BaTm2NiO5 (Pnma): calculated and measured properties

### Volume
| source | value | notes |
|---|---|---|
| r2SCAN+U | 13.12 Å³/atom | calculated |
| r²SCAN | 13.06 Å³/atom | calculated |
| expt. | 13.37 Å³/atom | diffraction |